Benchmark for AuCu3-type YbIn3

Volume
- calculated, r2SCAN: 24.42 Å³/atom
- calculated, LDA: 22.62 Å³/atom
- calculated, r²SCAN+D3: 23.84 Å³/atom
- calculated, SevenNet-0 (machine-learned potential): 25.67 Å³/atom
- calculated, revPBE+D3: 23.75 Å³/atom
- calculated, rVV10: 25.64 Å³/atom
- calculated, PBEsol: 23.65 Å³/atom
- calculated, AM05: 23.67 Å³/atom
- calculated, PBE0: 25.47 Å³/atom
- calculated, BEEF-vdW: 26.25 Å³/atom
- calculated, HSE06: 25.66 Å³/atom
- calculated, RPBE: 26.71 Å³/atom
- calculated, PBE: 25.43 Å³/atom
- calculated, vdW-DF2: 29.08 Å³/atom
- experiment: 24.60 Å³/atom (diffraction)

Lattice constant a
- calculated, optB86b-vdW: 4.601 Å
- calculated, revTPSS: 4.535 Å
- calculated, rev-vdW-DF2: 4.613 Å
- calculated, HSE06: 4.682 Å
- calculated, r²SCAN+D4: 4.585 Å
- calculated, vdW-DF-cx: 4.566 Å
- calculated, PBEsol: 4.557 Å
- calculated, PBE0: 4.67 Å
- calculated, LDA: 4.49 Å
- calculated, r²SCAN+D3: 4.569 Å
- calculated, optB88-vdW: 4.648 Å
- calculated, r2SCAN: 4.604 Å
- calculated, PBE: 4.668 Å
- calculated, revPBE+D3: 4.563 Å
- experiment: 4.616 Å (ordered Cu3Au type)
- experiment: 4.611 Å (diffraction)